Computed values

TiIrSe4 (P2/m) by LDA -> mean density of states in a window of roughly ±0.2 eV centred on EF 0.544 states/eV per atom
HfSi5N8 (I-4) by MACE-MPA-0 (machine-learned potential) (remark: without LO-TO splitting) -> maximum zone-center phonon frequency (no LO-TO splitting) 916 cm-1
Si2GeP4 (P21/m), +4.5% strain along the [001] axis, no transverse cell relaxation by PBE -> ΔE vs. the undeformed cell 11.98 meV/atom, uniaxial stress σ (positive in tension) 3.428 GPa
V2HfO6 (P-3m1) by r2SCAN -> mean density of states in a window of roughly ±0.2 eV centred on EF 0.521 states/eV per atom, spin polarisation near the Fermi level 100 %, maximum local spin moment 1.197 μ_B
MoHfN2 (P-3m1), biaxial ε∥ = +0.8%, (10-10) plane by PBE (remark: doubtful: the k-mesh, or the interpolation on it, may be too coarse) -> mean density of states in a window of roughly ±0.2 eV centred on EF 0.280 states/eV per atom, Fermi-surface average of vF 3.394 10⁵ m/s
ordered Sc0.5In0.5N (R-3m) by GLLB-SC -> calculated minimum direct band gap 3.963 eV
Cs2SnGeI6 (P4/m) by PBE0@PBE -> calculated minimum direct band gap 1.299 eV [lab value: Cs2SnGeI6 (alloy, R3m): band gap = 1.5 eV (film, optical absorption)]
ordered Ge0.5Si0.5O2 (Cmmm), -2.4% strain applied along the [100] axis by PBEsol -> low-frequency dielectric constant 12
HfS3 (P21/m), -1% uniaxial strain along [001] by PBE+D3(BJ) -> distance from hafnium to the furthest atom in its first coordination sphere 2.679 Å, average strain perpendicular to the loading direction 0.130 %
K2BiSbTe4 (C2/m) by PBEsol -> K0 28 GPa
Cu3NiPt2 (P-3m1), biaxial ε∥ = -1%, (0001) plane by PBE -> calculated energy band gap 0.0 eV
Ta3RhO8 (P2/m) by MACE-MPA-0 (machine-learned potential) (remark: without LO-TO splitting) -> maximum zone-center phonon frequency (no LO-TO splitting) 675 cm-1
HfZrO4 (P-4m2) by r2SCAN -> calculated minimum direct band gap 4.946 eV
hcp Ag (P63/mmc) by EAM (force field) -> G_Hill 30.08 GPa, E_Hill 82.36 GPa, elastic tensor component C11 152.6 GPa, elastic tensor component C12 92.86 GPa, elastic tensor component C13 68.86 GPa, elastic tensor component C33 177.9 GPa [lab value: Ag (Fm-3m): Young's modulus = 83 GPa (polycrystal, annealed, commercial purity); Ag (fcc, Fm-3m): shear modulus = 29 GPa]
Cu3AgO2 (R-3m) by PBEsol -> elastic tensor component C13 84.54 GPa, elastic tensor component C33 109.0 GPa, elastic tensor component C44 6.19 GPa, isotropic Poisson ratio (VRH) 0.442, polycrystalline longitudinal sound velocity 3.939 km s⁻¹, transverse acoustic velocity vT in polycrystalline form 1.268 km s⁻¹
La2ScAlO6 (P4/mmm), at 7.5 GPa by PBEsol -> unit-cell parameter a 5.417 Å, cell parameter along the c axis 3.893 Å, density 6.481 g/cm^3, mean nearest-neighbour distance 2.040 Å, min. Al–1NN distance 1.828 Å, distance from aluminum to the furthest atom in its first coordination sphere 1.946 Å
Al3Ru (P42/mnm) by PET-OMat-S (machine-learned potential) -> formation energy from the elements -0.5 eV atom⁻¹
CdBr2, ultrathin sheet, -0.75% equibiaxial in-plane strain by r2SCAN -> electron affinity (EA) 3.6 eV
trigonal Te (P3121), biaxial ε∥ = -0.75%, (10-10) plane by GW (G₀W₀@PBE) -> calculated energy band gap 0.5 eV [lab value: unstrained Te (P3121): band gap = 0.33 eV (0 K)]
AlN, +1.6% strain applied along the [0001] axis by PET-OMat-S (machine-learned potential) -> volume per atom 11 Å³ per atom [lab value: unstrained AlN (P63mc): volume = 10.43 Å³/atom (diffraction)]
GeO2 (I41/amd) by PBE0 -> calculated energy band gap 5.0 eV [lab value: GeO2 (rutile, P42/mnm): band gap = 4.6 eV (single crystal, spectroscopic ellipsometry)]
CdCaF4 (R-3m) by GLLB-SC -> electron band mass 0.70 m_0
AgLa3SiS7 (P63) by PET-OMat-S (machine-learned potential) -> volume per atom 23 Å³ per atom [lab value: volume = 22.67 Å³/atom (293 K, diffraction)]
Ti2Pb3O7 (I4/mmm) by SevenNet-l3i5 (machine-learned potential) -> lowest ω_opt(Γ) (< 0 if imaginary) -143.4 cm-1
Ge3Si (C2/m), +1% uniaxial strain along [001] by r2SCAN -> ΔE vs. the undeformed cell 1.008 meV/atom, uniaxial stress σ (positive in tension) 1.460 GPa
ordered BaZr0.5Ti0.5O3 (Fm-3m), initially in the Fm-3m phase by SevenNet-0 (machine-learned potential) -> volume per atom 14 Å³ per atom
Rb2GeS3 (C2/m), -1% biaxial strain in the (100) plane by PBE -> distance from sulfur to the furthest atom in its first coordination sphere 2.320 Å, (100) out-of-plane strain 0.498 %
Y2CH2 (I-4m2) by mBJ -> electron band mass 6.51 m_0
AuAgK4P2 (C2/m), C2/m chemical order, 100% hetero-pairs by PET-MAD-S 1.6 (machine-learned potential) -> volume per atom 28 Å³ per atom
RuPb2GeO6 (I4/m) by PBEsol -> density 9.602 g/cm^3, mean nearest-neighbour distance 2.057 Å, unit-cell parameter a 5.456 Å, cell parameter along the c axis 7.948 Å, average Ge-site bond length (6 nearest neighbors) 1.925 Å
PbHfMgSrO6 (Pmm2) by PBEsol -> electron band mass 0.45 m_0
Sc2Y3BN6 (P2/m) by r2SCAN -> directionally averaged hole effective mass (harmonic mean) 0.346 m_0